Calculated properties

Crystal & Space group & Case & experiment & Functional & Remark & Result \\
\hline
delta-Al$_3$Ni$_2$ & - & uniaxial ε_[11$\bar{2}$0] = -3%, ε$_⊥$ = 0 & - & PBEsol & - & average DOS within approximately ±0.2 eV of the Fermi level 0.256 states/eV per atom; E(ε) − E(0) 10.32 meV per atom; axial stress under uniaxial loading (tensile positive) -8.378 GPa \\
NaBeSb & No. 129 & - & - & r2SCANh & - & calculated band gap 1.13 eV \\
BaAgAl$_6$ & No. 123 & - & - & AM05 & - & average DOS within approximately ±0.2 eV of the Fermi level 0.290 states/eV per atom \\
SrAu$_2$ & No. 227 & at the lattice parameters of SrPd$_2$ & - & PBEsol & doubtful: two programs disagree under PBEsol & ρ(300 K) 20.6 μΩ·cm \\
LaZn$_2$P$_2$ & No. 139 & at the lattice parameters of LaCu$_2$P$_2$ & - & HSE06 & - & calculated band gap 0.00 eV \\
Cd$_6$S$_2$Se$_3$Te & No. 156 & - & - & Stillinger-Weber (force field) & without LO-TO splitting & highest phonon wavenumber at q = 0 (without LO–TO splitting) 356 cm⁻¹ \\
LiCa$_2$La$_3$Co$_3$Cu$_3$ & No. 5 & - & - & r²SCAN & - & average DOS within approximately ±0.4 eV of the Fermi level 0.668 states/eV per atom; highest zone-center phonon frequency of the computed cell 304.2 cm⁻¹; alloy formation enthalpy from the Amm2 parent compounds CaLaCoCu and LiLaCoCu 9.528 meV per atom \\
SrCo$_2$GeP & No. 107 & - & - & r2SCAN+rVV10 & - & formation enthalpy -0.62 eV per atom \\
B7N5As2 & I-4m2 & - & - & MACE-MPA-0 (machine-learned potential) & doubtful: it relaxed to a cell whose proportions differ from the given one's by over 8% & arithmetic mean of the Voigt and Reuss shear moduli 183.5 GPa; Hill-averaged Young's modulus 451.4 GPa; C11 471.8 GPa; C12 147.6 GPa; C13 187.0 GPa; C33 531.6 GPa \\
LuZrPd2Sb2 & P-3m1 & - & - & r²SCAN & - & mean atomic volume 20.7 A^3/atom \\
BaSrBr2I2 & Imma & - & - & PBEsol & - & isotropic aggregate V$_S$ 1.262 km/s; Debye characteristic temperature from elastic data 129.3 K \\
Ba$_2$Sb$_2$O$_7$ & No. 74 & at the lattice parameters of Sr$_2$Sb$_2$O$_7$ & - & GW (G0W0 from r2SCAN) & - & calculated minimum direct band gap 4.260 eV \\
RhPt2Sn & P4/mmm & - & - & optB88-vdW & - & formation enthalpy -0.31 eV per atom \\
ZrTaP & No. 189 & - & - & LDA & - & mean atomic volume 16.2 A^3/atom \\
Sn2O3 & R-3 & +1.2% biaxial strain in the (0001) plane & - & HSE06 & - & calculated band gap 3.18 eV \\
Ag$_2$S & No. 63 & - & Ag2S (P21/c): band gap = 1.0 eV (diffuse reflectance spectroscopy) & TASK & - & calculated band gap 2.04 eV \\